Computed values

trigonal ZrSiCSn (No. 156) | PET-OMat-S (machine-learned potential) (remark: doubtful: the cell's symmetry or starting geometry may have kept it from a lower structure) | lowest optical phonon at the zone centre (negative if imaginary) 71.39 cm⁻¹
Cd2AsF (P-6m2) | GGA-PBE | lowest optical phonon at the zone centre (negative if imaginary) -33.85 cm⁻¹
orthorhombic K₂BiNbO₆ (No. 25) | GGA-PBEsol | lowest optical phonon at the zone centre (negative if imaginary) -171.2 cm⁻¹
trigonal GaAl₅P₃As₃ (No. 156), ε_biax = +2% in the (0001) plane, all other strains zero | GGA-PBEsol | lowest optical phonon at the zone centre (negative if imaginary) 49.01 cm⁻¹
orthorhombic PTaO₄ (No. 65) | SevenNet-0 (machine-learned potential) | lowest optical phonon at the zone centre (negative if imaginary) 15.39 cm⁻¹
tetragonal SnCdSeTe (No. 123), at the lattice parameters of SnGeSeTe | GGA-PBE | lowest optical phonon at the zone centre (negative if imaginary) -57.38 cm⁻¹
tetragonal perovskite lead titanium oxide, uniaxially strained by -1.2% along [100] | GGA-PBE | lowest optical phonon at the zone centre (negative if imaginary) 94.23 cm⁻¹ | mean electronic relative permittivity 6.130 | long-wavelength refractive index (mean over directions) 2.476 [expt.: unstrained PbTiO3 (P4mm): electronic permittivity = 6.25, refractive index = 2.668 (ceramic, at 633 nm, 300 K, ellipsometry)]
BaAlGe (P-6m2) | GGA-PBEsol | lowest optical phonon at the zone centre (negative if imaginary) 44.70 cm⁻¹
rock-salt HfC (Fm-3m), +0.5% uniaxial strain along [001] | AM05 (remark: doubtful: the differences between the cells may be largely numerical noise or rounding) | lowest optical phonon at the zone centre (negative if imaginary) 440.9 cm⁻¹
tetragonal Be₁₂Pt (No. 139), uniaxially strained by +1.5% along [001] | CHGNet 0.3.0 (machine-learned potential) | lowest optical phonon at the zone centre (negative if imaginary) 30.95 cm⁻¹
cubic TaNiSi (No. 216) | WC | lowest optical phonon at the zone centre (negative if imaginary) 238.2 cm⁻¹
Ti2Fe4SnC (P4/mmm), at 5 GPa | LDA | lowest optical phonon at the zone centre (negative if imaginary) -277.1 cm⁻¹
BN (P-6m2), -1.5% uniaxial strain along [11-20] | rev-vdW-DF2 | lowest optical phonon at the zone centre (negative if imaginary) 44.46 cm⁻¹
tetragonal TaAs (tantalum arsenide) (No. 109), ε_biax = +1% in the (001) plane, all other strains zero | GGA-PBEsol | lowest optical phonon at the zone centre (negative if imaginary) 115.6 cm⁻¹
orthorhombic LaScInN₃ (No. 44) | GGA-PBEsol | lowest optical phonon at the zone centre (negative if imaginary) 98.95 cm⁻¹
tetragonal Ga₄NP₃ (No. 115) | PET-OMAD-S (machine-learned potential) | lowest optical phonon at the zone centre (negative if imaginary) 81.27 cm⁻¹
β-silicon nitride (No. 176) | GGA-PBE | lowest optical phonon at the zone centre (negative if imaginary) 176.6 cm⁻¹ | mean electronic relative permittivity 4.272 | long-wavelength refractive index (mean over directions) 2.067 | birefringence (extraordinary less ordinary index) 0.020 [expt.: electronic permittivity = 4, refractive index = 2.05 (β, at 589 nm, in the basal plane)]
trigonal TiPd₆Ge₃Si₃ (No. 156) | MACE-MPA-0 (machine-learned potential) (remark: not the ground state) | lowest optical phonon at the zone centre (negative if imaginary) -106.2 cm⁻¹
hexagonal tungsten disilicide (No. 180), ε_biax = -3.6% in the (0001) plane, all other strains zero | GGA-PBE | lowest optical phonon at the zone centre (negative if imaginary) 158.7 cm⁻¹
monoclinic Cd₄Mn₂Se₃Te₃ (No. 6) | PET-OMat-S+D3(BJ) (machine-learned potential) | lowest optical phonon at the zone centre (negative if imaginary) 22.48 cm⁻¹
Cu2Te (Fm-3m) | PET-OMat-S (machine-learned potential) | lowest optical phonon at the zone centre (negative if imaginary) 91.27 cm⁻¹
GeSi3 (Pmn21), +1.5% biaxial strain in the (001) plane | GFN1-xTB (tight binding) | lowest optical phonon at the zone centre (negative if imaginary) 84.46 cm⁻¹
hexagonal NiTe (nickel(II) telluride) (No. 194), at the lattice parameters of CrTe | vdW-DF-C09 | lowest optical phonon at the zone centre (negative if imaginary) 41.81 cm⁻¹
cubic Ni₂AuSb (No. 225) | MACE-MPA-0 (machine-learned potential) | lowest optical phonon at the zone centre (negative if imaginary) 103.7 cm⁻¹